DFT results

## MoNbN (No. 156)
DFT (PBEsol) results
atomic volume: 13 Å³ per atom

## wurtzite mercury telluride (No. 186)
MACE-MPA-0 (machine-learned potential) results
atomic volume: 37 Å³ per atom
experiment: HgTe (F-43m): volume 33.70 Å³/atom (diffraction)

## In2NAs (No. 156)
DFT (PBEsol) results
atomic volume: 21 Å³ per atom

## MnFePtNi (No. 47), -1.5% uniaxial strain along [001]
MACE-MPA-0 (machine-learned potential) results
atomic volume: 13 Å³ per atom

## ordered Mg0.25Zn0.75O (No. 38), -0.8% uniaxial strain along [010]
DFT (r2SCAN) results
atomic volume: 12 Å³ per atom

## CdZnSSe (P3m1), +3.6% uniaxial strain along [0001]
DFT (PBEsol) results
atomic volume: 24 Å³ per atom

## ordered MnGa0.5Al0.5 (No. 47)
MACE-MPA-0 (machine-learned potential) results
atomic volume: 14 Å³ per atom

## Cd6HgTe7 (No. 160), +3% uniaxial strain along [0001]
PET-OMat-S (machine-learned potential) results
atomic volume: 37 Å³ per atom

## Ti2NbMoAl12 (No. 47), -1% biaxial strain in the (100) plane
DFT (PBEsol) results
atomic volume: 15 Å³ per atom

## ordered Hf0.5Ti0.5N (No. 8)
DFT (PBEsol) results
atomic volume: 10 Å³ per atom

## ordered Sn0.5Ge0.5 (No. 3)
PET-MAD-S 1.6 (machine-learned potential) results
atomic volume: 23 Å³ per atom

## TlLiOS (No. 129)
vdW-DF-cx results
atomic volume: 16 Å³ per atom

## TiSiO4 (Cmmm), -1% biaxial strain in the (001) plane
DFT (r2SCAN) results
atomic volume: 9 Å³ per atom

## KCuZrS3 (Cmcm), +1% biaxial strain in the (100) plane
DFT (LDA) results
atomic volume: 20 Å³ per atom

## purple plague (AuAl2), -0.8% uniaxial strain along [001]
DFT (PBEsol) results
atomic volume: 18 Å³ per atom
experiment: unstrained AuAl2 (Fm-3m): volume 18.00 Å³/atom (diffraction)

## Ba2ZrSnO6 (No. 123)
rigid-ion Morse (force field) results
atomic volume: 14 Å³ per atom